Computed values

| Crystal | Symmetry | Case | Theory | Remark | top zone-centre optical mode [cm⁻¹] | experimental value |
|---|---|---|---|---|---|---|
| Zn2SeTe | R3m | +2% uniaxial strain along [0001], other dimensions held | CHGNet 0.3.0 (machine-learned potential) | without LO-TO splitting | 169 | - |
| K2AuAlI6 | P4/mmm | - | SevenNet-0 (machine-learned potential) | without LO-TO splitting | 280 | - |
| K2AgVTe4 | Fddd | - | PET-OMat-S+D3(BJ) (machine-learned potential) | without LO-TO splitting | 298 | - |
| LiCuMn2O4 | P-1 | - | PET-OMat-S (machine-learned potential) | without LO-TO splitting | 730 | - |
| antiferrodistortive SrTiO3 | - | - | r²SCAN | without LO-TO splitting | 835 | SrTiO3 (cubic perovskite, Pm-3m): highest zone-centre phonon 544 cm⁻¹ (single crystal, 300 K, infrared ellipsometry) |
| Heusler NbRu2Al | - | - | MACE-MPA-0 (machine-learned potential) | without LO-TO splitting | 317 | - |
| Ga7N3As3Bi | R3m | - | MACE-MPA-0 (machine-learned potential) | without LO-TO splitting | 416 | - |
| NaAlSi | P4/nmm | -0.75% uniaxial strain along [001] | GGA-PBEsol | without LO-TO splitting | 400 | - |
| WMo3 | P2/m | - | EAM (force field) | without LO-TO splitting | 279 | - |
| CdPbS2 | Pmmn | on the lattice of MgPbS2 | GGA-PBEsol | without LO-TO splitting | 268 | - |
| YScGaN3 | P3m1 | - | PET-OMat-S (machine-learned potential) | without LO-TO splitting | 599 | - |
| ScBiSe2Te | - | 2D sheet | GGA-PBEsol | without LO-TO splitting | 254 | - |
| Sn3S4Se2 | P-3m1 | - | rVV10 | without LO-TO splitting | 315 | - |
| La3FeAl2O9 | P4/mmm | - | CHGNet 0.3.0 (machine-learned potential) | without LO-TO splitting | 666 | - |
| Ta2Mo2O11 | R-3m | at 4 GPa | PBE+D3(BJ) | without LO-TO splitting | 1050 | - |
| SnGe7Si4 | Cm | - | GFN1-xTB (tight binding) | without LO-TO splitting | 423 | - |
| wurtzite CdS | - | +1% (10-10) biaxial strain | Stillinger-Weber (force field) | without LO-TO splitting | 379 | CdS (F-43m): highest zone-centre phonon 246 cm⁻¹ (film, 4.1 nm, 100 K, in situ resonant Raman) |
| Ga2BP3 | P3m1 | - | PET-OMAD-S (machine-learned potential) | without LO-TO splitting | 710 | - |
| NaInF4 | R-3m | - | GGA-PBEsol | without LO-TO splitting | 465 | - |
| AgCo2Ni | Pmm2 | - | PET-OMat-S (machine-learned potential) | without LO-TO splitting | 257 | - |
| rock-salt CsCl | Fm-3m | - | PET-MAD-S 1.6+D3(BJ) (machine-learned potential) | without LO-TO splitting | 108 | CsCl (Pm-3m): highest zone-centre phonon 101 cm⁻¹ (film, far-infrared transmission) |
| fluorite-type NiSi2 | - | - | GGA-PBEsol | without LO-TO splitting | 330 | - |
| MgPbCl2Br2 | Cm | - | PET-OMat-S+D3(BJ) (machine-learned potential) | without LO-TO splitting | 257 | - |
| IrPdSi2 | Pmc2_1 | - | PET-OMat-S (machine-learned potential) | without LO-TO splitting | 411 | - |
| CuRuCoNi | F-43m | - | PET-OMat-S (machine-learned potential) | without LO-TO splitting | 241 | - |
| HfSi | Cmmm | - | GGA-PBEsol | without LO-TO splitting | 319 | - |
| Ge4TeSe3 | R3m | at 2 GPa | PET-OMAD-S (machine-learned potential) | without LO-TO splitting | 153 | - |
| Pb8SSe4Te3 | P3m1 | - | PET-OMat-S (machine-learned potential) | without LO-TO splitting | 202 | - |
| NaGdTi2O6 | I-42m | - | SevenNet-0 (machine-learned potential) | without LO-TO splitting | 783 | - |
| AgNO2 | Imm2 | uniaxial strain ε = +1.2% along [100] | LDA | without LO-TO splitting | 1304 | - |
| Th2SbN2 | I4/mmm | - | GGA-PBEsol | without LO-TO splitting | 554 | - |
| Ni2PAs | P-6m2 | +3% (0001) biaxial strain | GGA-PBEsol | without LO-TO splitting | 339 | - |